Computed values

r2SCAN run on As3 Ni1 Pd4 Sr1 (Cmcm, no. 63) finished: volume = 17.7 Å³ per atom
r2SCAN run on Al1 Ca1 Lu1 O4 (C2/m, no. 12) finished: volume = 11.0 Å³ per atom
r2SCAN+U run on Cl6 Mn1 Rb2 (Fm-3m, no. 225) finished: volume = 27.1 Å³ per atom [measured: volume 26.45 Å³/atom (diffraction)]
r2SCAN run on BaVNiAs2 (P4/nmm) finished: volume = 21.1 Å³ per atom
r2SCAN run on Cu1 Zr2 (Fddd, no. 70) finished: volume = 19.1 Å³ per atom [measured: Cu1 Zr2 (I4/mmm): volume 19.33 Å³/atom (diffraction)]
r2SCAN run on As1 Ru1 Te1 (P2_1/c, no. 14) finished: volume = 19.9 Å³ per atom
r2SCAN run on Co3 P3 Re2 Ti1 (Amm2, no. 38) finished: volume = 11.8 Å³ per atom
r2SCAN run on ScAu2In (Fm-3m) finished: volume = 19.1 Å³ per atom [measured: volume 18.73 Å³/atom (diffraction)]